Measurements on undoped WMoS4 (alloy, P63/mmc) find a band gap of 1.4 eV (photoluminescence at ambient conditions). According to rVV10, a vanadium-on-W substitution in WMoS₄ in Amm2 (x_V = 25%) has a calculated widest gap near the Fermi level of 0.722 eV and a calculated gap between filled and empty levels of 0.000 eV.

According to r2SCAN+D3(BJ), Mg₁₉Sn₂In₃ in P1 (near configuration) has a density of states within about 0.4 eV of the Fermi level of 0.392 states/eV per atom.

At the DFT-r2SCAN level, Zr₃IrNi₂Zn₃ (101̄0) in P6̄2m (18.3 Å slab) shows a density of states within about 0.2 eV of the Fermi level of 0.716 states/eV per atom.

At the DFT-r2SCAN level, a neutral In-on-As antisite (In_As) (next to 4 Ga) in In₄Ga₂P₃As₃ in P4̄m2 (24 atoms per supercell) shows a mean outward shift of the defect site's first shell of neighbours of 0.133 Å and a largest shift of a host atom of 0.140 Å.

According to DFT-PBEsol, the (110) surface of Ta8Au in I4/mmm (13.6 Å film) has a density of states within about 0.2 eV of the Fermi level of 0.960 states/eV per atom.

According to DFT-PBEsol, V₂Ir₃Al in P4/mmm has a formation energy of -0.64 eV per atom.

At the DFT (LDA) level, Li₂BaSrSb₂ (112̄0) in P3̄m1 (12.1 Å slab) (remark: doubtful: it includes the strain energy of another functional's geometry) shows a surface energy of 0.68 J/m².

According to HISS, the (110) surface of V2RhPt3 in Pmm2 (8.7 Å film) has a density of states within about 0.2 eV of the Fermi level of 0.539 states/eV per atom.

At the DFT-r2SCAN level, ScSnO₂ (112̄0) in R3̄m (4.8 Å slab) shows a density of states within about 0.2 eV of the Fermi level of 0.157 states/eV per atom.

At the DFT-PBEsol level, a Fe-on-Ni substitution (Fe_Ni) (next to 8 Ni and 4 Ti) in TiNi₆Ge in P4/mmm (1 out of 24) shows a density of states within about 0.4 eV of the Fermi level of 0.648 states/eV per atom, a spin polarisation near the Fermi level of -13.75 %, a net spin moment of the cell of 2.05 μB and a largest spin moment on one atom of 1.461 μB.

At the BEEF-vdW level, Mg₇Sn (100) in I4/mmm (6.7 Å slab) (remark: doubtful: it includes the strain energy of another functional's geometry) shows a surface energy of 0.76 J/m².

At the DFT-PBEsol level, TiAl₆ in C2/m shows a volume of 16.2 Å³ per atom.

According to DFT-HSE06, SrAgAuSnS4 in C2 has a calculated band gap of 1.60 eV.

At the DFT-r2SCAN level, a Zn-on-Pd substitution (Zn_Pd) in L12 FePd₃ (1 out of 24) shows a density of states within about 0.4 eV of the Fermi level of 0.701 states/eV per atom, a spin polarisation near the Fermi level of -50.57 %, a net spin moment of the cell of 34.7 μB and a largest spin moment on one atom of 3.592 μB.

At the DD-r2SCANH level, Ba₂TiSnO₆ in Fm3̄m shows a calculated widest gap near the Fermi level of 5.090 eV and a calculated gap between filled and empty levels of 5.090 eV.

According to DFT-r2SCAN, K3GaH6 in Fm-3m has a formation energy of -0.17 eV per atom.